* Ba₂AlTaO₆ (barium aluminum tantalum oxide) in Fm-3m: DFT-r2SCAN density 7.580 g/cm³, mean distance to the nearest neighbour 2.149 Å, lattice constant a 7.974 Å, mean distance from the Al site to its 6 nearest neighbours 1.977 Å
* VHfMoC₃ (vanadium hafnium molybdenum carbide) in P-3m1: DFT-PBEsol density of states within about 0.4 eV of the Fermi level 0.423 states/eV per atom, shear modulus (Hill average) 210.4 GPa, Young's modulus (Hill average) 513.8 GPa, elastic constant C11 571.3 GPa, elastic constant C12 159.2 GPa, elastic constant C13 185.6 GPa
* Ba₂TlTaO₆ (barium thallium tantalum oxide) in Fm-3m, +0.8% uniaxial deformation along [001]: DFT-r2SCAN volume 15.0 Å³/atom
* AuAl in Pnma: PET-OMat-S (machine-learned potential) lowest optical phonon at the zone centre (negative if imaginary) 49.20 cm⁻¹
* intermetallic NbRh₂Zn in P4/mmm: vdW-DF2 density of states within about 0.2 eV of the Fermi level 0.893 states/eV per atom, mean Fermi velocity 4.398 10⁵ m/s, shear modulus (Hill average) 42.36 GPa, Young's modulus (Hill average) 115.8 GPa, elastic constant C11 185.8 GPa, elastic constant C12 121.7 GPa
* Ag2Au2SnPbO4 in C2, +0.5% biaxial strain in the (001) plane: DFT-PBEsol (remark: without LO-TO splitting) highest zone-center phonon 535 cm-1
* AgSeO₃ in P2₁/m, +4.5% (001) biaxial strain: DFT-PBEsol energy relative to the unstrained cell 17.67 meV/atom, mean in-plane stress, positive in tension 4.643 GPa
* hexagonal SnFe₃, -1% uniaxial deformation along [1-100]: BLYP density of states within about 0.2 eV of the Fermi level 0.621 states/eV per atom, spin polarisation near the Fermi level -8.62 %, largest spin moment on one atom 2.376 μB [experiment: unstrained SnFe3 (P63/mmc): ordered moment 2.27 μB (single crystal, for Fe, 2 K, SQUID saturation magnetisation per Fe)]